compound & symmetry & method & remark & heat of formation [eV atom⁻¹] & measured \\
\hline
SrGa2S2Se2 & Cccm & LDA & doubtful: it includes the strain energy of another functional's geometry & -1.15 & - \\
BaAl2O4 & P6322 & r2SCAN+D3(BJ) & doubtful: it includes the strain energy of another functional's geometry & -3.35 & BaAl2O4 (P63): formation enthalpy -2326 kJ/mol \\
LiNbO3-type magnesium metatitanate & - & HSE06 & - & -3.08 & MgTiO3 (R-3): formation enthalpy -1572 kJ/mol (powder, 298 K, quoted from thermochemical tables) \\
Sr4IrAu & P4/mmm & r2SCAN & - & -0.39 & - \\
MgAl2B6 & R-3m & rSCAN & doubtful: it includes the strain energy of another functional's geometry & -0.16 & - \\
BaSr$_{3}$N$_{4}$Cl$_{2}$ & #1 & PET-OMAD-S (machine-learned potential) & - & -1.29 & - \\
Mg$_{2}$CdZnO$_{4}$ & #121 & RPA@r2SCAN & doubtful: it includes the strain energy of another functional's geometry & -2.17 & - \\
ScZn2 & P6/mmm & r2SCAN & - & -0.42 & - \\